Simulation summary

[HSE06] RhCu2Al (No. 216): volume per atom = 13 A^3/atom
[r²SCAN+SOC] Mo2N (No. 59): volume per atom = 12 A^3/atom [experiment: Mo2N (I41/amd): volume = 11.76 Å³/atom (diffraction)]